Y6ScGaN8 (space group C2/m) | PBE | volume: 13.8 Å³ per atom
diamond cubic silicon (space group Fd-3m) | PBE | volume: 20.4 Å³ per atom [experimental value: volume 20.02 Å³/atom (298 K, diffraction)]
fluorite-type niobium dihydride | r²SCAN | density of states within about 0.2 eV of the Fermi level: 0.318 states/eV per atom | mean Fermi velocity: 5.661 10⁵ m/s
hexagonal C2 Si1 Ti1 (space group P63mc) | SevenNet-l3i5 (machine-learned potential) | bulk modulus: 165 GPa
monoclinic Ge2 N8 Pb1 Si3 (space group Pm) | PBE (remark: doubtful) | hole mass (harmonic mean over directions): 1.580 m_e
tetragonal In1 N2 Y1 (space group P4/mmm) | PET-OMat-S (machine-learned potential) | formation energy: -0.74 eV per atom
trigonal ordered K0.5Na0.5Cl (space group P-3m1), under biaxial strain of +1.5% in the (0001) plane | PBEsol | mean electron effective mass: 0.42 electron masses
tetragonal La1 Li1 O8 Te2 (space group I-4) | PBE (remark: doubtful) | hole mass (harmonic mean over directions): 3.694 m_e
orthorhombic Ba3 O9 Sn1 Ti2 (space group Cmmm), +2.4% [100] uniaxial strain | r²SCAN | mean electron effective mass: 2.09 electron masses
ScInN2 (space group P3m1) | mBJ | mean electron effective mass: 0.29 electron masses
LaMn4Zn8 (space group I4/mmm) | PBEsol | density: 7.482 g/cm³ | mean distance to the nearest neighbour: 2.610 Å | lattice constant a: 8.847 Å | lattice constant c: 5.000 Å | mean distance from the Zn site to its first shell of neighbours: 2.778 Å
SnSe (tin selenide), 2D sheet | PBEsol | ionization potential: 4.20 eV